Calculated properties

RhRu11 (Amm2, No. 38), under biaxial strain of -2.4% in the (010) plane by DFT (PBEsol) -> atomic volume 12.9 Å^3/atom
Cu3Ni (Cmmm, No. 65), under biaxial strain of +1.2% in the (100) plane by PET-OMat-S (machine-learned potential) -> atomic volume 11.6 Å^3/atom
half-Heusler MnIrSb, -2.4% uniaxial deformation along [001] by MACE-MPA-0 (machine-learned potential) -> atomic volume 18.9 Å^3/atom
Pb2GeSi (C2/m, No. 12) by PET-OMat-S (machine-learned potential) -> atomic volume 29.5 Å^3/atom
AlGaSe3 (C2/m, No. 12) by SevenNet-0 (machine-learned potential) -> atomic volume 23.1 Å^3/atom
cubic SnBaO3 by rigid-ion Morse (force field) -> atomic volume 14.0 Å^3/atom; vs experiment: volume 13.87 Å³/atom (diffraction)
8H-ZnS, +2% uniaxial deformation along [0001] by SevenNet-l3i5 (machine-learned potential) -> atomic volume 20.5 Å^3/atom; vs experiment: unstrained ZnS (8-layer polytype, P63mc): volume 19.71 Å³/atom (diffraction)
Co8NbTa2Ti (R3m, No. 160), +1.6% uniaxial deformation along [0001] by MACE-MPA-0 (machine-learned potential) -> atomic volume 12.8 Å^3/atom
L12 Sn3La, +0.75% uniaxial deformation along [001] by PET-MAD-S 1.6 (machine-learned potential) -> atomic volume 27.2 Å^3/atom; vs experiment: unstrained Sn3La (Pm-3m): volume 27.17 Å³/atom (diffraction)
AlGaP2 (P-4m2, No. 115) by DFT (PBEsol) -> atomic volume 20.3 Å^3/atom
ZnMnTe2 (P-4m2, No. 115), under biaxial strain of +1.5% in the (001) plane by MACE-MPA-0 (machine-learned potential) -> atomic volume 31.6 Å^3/atom
fluorite-type CuAl2 (Fm-3m, No. 225), under biaxial strain of -0.5% in the (111) plane by PET-MAD-S 1.6 (machine-learned potential) -> atomic volume 15.8 Å^3/atom; vs experiment: unstrained CuAl2 (I4/mcm): volume 14.96 Å³/atom (diffraction)
alpha-cristobalite SiO2, P = 5 GPa by DFT (PBEsol) -> atomic volume 11.8 Å^3/atom; vs experiment: SiO2 (P41212) at ambient pressure: volume 14.36 Å³/atom (301 K, diffraction)
Ni3Pd3Co2Ge8 (Pm, No. 6), under biaxial strain of +0.8% in the (100) plane by DFT (PBE) -> atomic volume 14.8 Å^3/atom
Ge5S4Se (Immm, No. 71) by DFT (PBE) -> atomic volume 20.6 Å^3/atom
Mo2LaLiO8 (I-4, No. 82) by DFT (PBE) -> atomic volume 13.7 Å^3/atom